Task: estimate the r2SCAN+rVV10 result for SnMo4S3Se7 (space group P3m1).
Answer: volume 20.8 Å³ per atom

Q: What does rigid-ion Morse (force field) give for Mg$_2$GeO$_4$ (space group Imma) (under 4 GPa pressure)?
A: The volume is 10.3 Å³ per atom.
In experiments on Mg2GeO4 (Fd-3m) at ambient pressure, the volume is 10.01 Å³/atom (diffraction).

Q: What does HSE06 give for CuPt (space group P4/nmm)?
A: The volume is 13.5 Å³ per atom.

Task: estimate the HSE03 result for Pb3GeSn2 (space group P3m1).
Answer: volume 36.5 Å³ per atom

Q: What does AM05 give for RhCuAs (space group F$\bar{4}$3m)?
A: The volume is 15.0 Å³ per atom.

Task: estimate the WC result for cubic RbMgCl$_3$ (biaxially strained by -0.5% in the (110) plane).
Answer: volume 25.1 Å³ per atom
Experimentally, unstrained RbMgCl3 (P63/mmc) has a volume of 25.54 Å³/atom (diffraction).

Q: What does SevenNet-l3i5 (machine-learned potential) give for Heusler TiFe2Sn (space group Fm-3m)?
A: The volume is 13.8 Å³ per atom.
As measured, it has a volume of 13.96 Å³/atom (diffraction).

Task: estimate the rMS-RPBEl result for ZrVP (space group P$\bar{6}$2m) (remark: doubtful).
Answer: volume 15.5 Å³ per atom
In experiments on ZrVP (Pnma), the volume is 15.39 Å³/atom (diffraction).